First-principles data

Q: What does PET-MAD-S 1.6 (machine-learned potential) give for SnSi7C8 (P3m1) (+1.2% biaxial strain in the (0001) plane)?
A: The mean atomic volume is 11.3 A^3/atom.

Task: estimate the DFT (PBEsol) result for ordered Ga0.5Al0.5N (P3m1, #156) (+1% (0001) biaxial strain, out-of-plane dimension fixed).
Answer: static relative permittivity 9.7

Task: estimate the DFT (PBE) result for ordered Sn1.5Ge2.5C (Imm2, #44) (-3% equibiaxial strain in (001)).
Answer: lattice parameter a 3.788 Å, unit cell dimension b 3.797 Å, c 29.53 Å, crystal density 5.812 g/cm³, mean nearest-neighbour (NN) spacing 2.321 Å and distance from germanium to the closest atom in its first coordination shell 2.152 Å

Q: What does rev-vdW-DF2 give for CrRuCl6 (R3, #146)?
A: The mean atomic volume is 21.5 A^3/atom.

Q: What does DFT (PBEsol) give for TaMoCuAl5 (P4/mmm, #123) (-3% (001) biaxial strain, out-of-plane dimension fixed)?
A: The density of states N(E) averaged over approximately E_F ± 0.2 eV is 0.336 states/eV per atom, the energy difference ΔE with respect to the unstrained lattice is 34.56 meV per atom and the average of the two in-plane principal stresses (tension taken as positive) is -13.32 GPa.

Task: estimate the DFT (PBEsol) result for Sc2InN3 (C2/m, #12).
Answer: crystal density 5.888 g/cm³, mean nearest-neighbour (NN) spacing 2.231 Å, lattice parameter a 5.559 Å, unit cell dimension b 9.623 Å, c 5.526 Å and conventional unit cell angle β 109.7 degrees

Q: What does DFT (PBEsol) give for Hf3SiNb2N6 (P-3m1, #164)?
A: The mean atomic volume is 10.5 A^3/atom.

Task: estimate the DFT (PBEsol) result for TaCrC2 (P4/mmm) (at 5 GPa).
Answer: mean atomic volume 9.8 A^3/atom

Q: What does DFT (PBEsol) give for Ca2SbF (P4/mmm, #123)?
A: The C44 is 28.67 GPa, the Poisson's ratio (Voigt–Reuss–Hill average) is 0.218, the aggregate compressional wave velocity V_P is 4.986 km s⁻¹, the shear sound speed (polycrystalline) is 2.995 km s⁻¹ and the Debye characteristic temperature from elastic data is 341.4 K.

Task: estimate the DFT (PBEsol) result for SnHfS3 (Pnma, #62).
Answer: mean atomic volume 22.9 A^3/atom
In the lab, it shows a volume of 23.42 Å³/atom (diffraction).

Task: estimate the DFT (PBE) result for C15 CaPd2 (Fd-3m, #227).
Answer: lattice parameter a 7.741 Å, crystal density 7.245 g/cm³, mean nearest-neighbour (NN) spacing 2.894 Å, distance from calcium to the closest atom in its first coordination shell 3.209 Å and distance from calcium to the furthest atom in its first coordination sphere 3.352 Å
As measured, it has a = 7.665 Å (C15 Cu2Mg type).

Q: What does DFT (PBEsol) give for ordered Ba0.5Ca0.5F2 (R-3m, #166)?
A: The crystal density is 4.261 g/cm³, the mean nearest-neighbour (NN) spacing is 2.411 Å, the lattice parameter a is 4.136 Å and the ⟨d⟩ from the Ca site to its 8 NNs is 2.435 Å.

Q: What does DFT (r2SCAN) give for Pb3HfZr2Se9 (P3m1, #156)?
A: The crystal density is 6.275 g/cm³, the mean nearest-neighbour (NN) spacing is 2.655 Å, the lattice parameter a is 7.407 Å, the c is 9.430 Å and the average distance from the Se site to its first coordination shell is 2.715 Å.

Task: estimate the DFT (PBE) result for Au5Sn (R32, #155) ([1-100] axis strained uniaxially by -3%).
Answer: mean atomic volume 18.8 A^3/atom
When unstrained Au5Sn (R32) is measured, the volume is 17.88 Å³/atom (diffraction).

Task: estimate the PBE+U result for Eu3Ni7B2 (P-6m2, #187).
Answer: E_form -0.17 eV atom⁻¹

Task: estimate the HSE06@PBE result for calcium nitride chloride (R-3m, #166) (uniaxial strain ∥ [0001]: -3%, transverse dimensions constant).
Answer: calculated minimum direct band gap 3.585 eV

Task: estimate the DFT (PBEsol) result for In6PAs5 (Pm) (+4.5% shear strain between [001] and [100]).
Answer: energy difference ΔE with respect to the unstrained lattice 4.011 meV per atom and shearing stress (τ) 1.037 GPa

Task: estimate the Stillinger-Weber (force field) result for Zn2SeTe (P3m1) (+0.75% biaxial strain in the (11-20) plane).
Answer: lowest optical-branch frequency at the BZ center (negative for an imaginary mode) 75.72 cm⁻¹

Task: estimate the optB88-vdW result for Ti3CN2 (C2/m, #12).
Answer: calculated band-gap energy 0.00 eV

Task: estimate the DFT (PBEsol) result for PbCaVO4 (I4mm).
Answer: crystal density 6.853 g/cm³, mean nearest-neighbour (NN) spacing 2.057 Å, lattice parameter a 3.745 Å, c 12.52 Å and ⟨d⟩ from the Pb site to its 9 NNs 2.663 Å

Q: What does DFT (PBE) give for WNiAl2 (Fm-3m, #225) (with the lattice vectors of NbNiAl2)?
A: The mean nearest-neighbour (NN) spacing is 2.669 Å and the ⟨d⟩ from the W site to its 8 NNs is 2.669 Å.

Q: What does PBE+D3(BJ) give for ordered InTe0.5Se0.25S0.25 (P3m1, #156)?
A: The lowest optical-branch frequency at the BZ center (negative for an imaginary mode) is 20.09 cm⁻¹.

Task: estimate the PET-OMAD-S (machine-learned potential) result for Hf2CuZnSi4 (P-4m2, #115).
Answer: E_form -0.52 eV atom⁻¹

Q: What does rigid-ion Morse (force field) give for Mg2SnGeO6 (R3) (remark: without LO-TO splitting)?
A: The highest-frequency Γ mode without LO–TO splitting is 805 cm⁻¹.